crystal	symmetry	system	theory	remark	result	expt.
YAgS2	C2	(100) surface, 10.0 Å film	LDA	doubtful: it includes the strain energy of another functional's geometry	surface energy 0.71 J/m²	-
tetragonal BaHAt	P4/nmm	-	HSE06	-	energy of formation -1.44 eV per atom	-
(100) orthorhombic LuPd2Si surface	Pnma	film thickness 3.6 Å	r2SCAN	-	density of states within about 0.2 eV of the Fermi level 0.602 states/eV per atom	-
tetragonal Nb3Se12I	P4/mnc	-	HISS	doubtful: the cell's symmetry or starting geometry may have kept it from a lower structure	calculated band gap 0.88 eV	band gap 0.2 eV (295 K, activated electrical transport)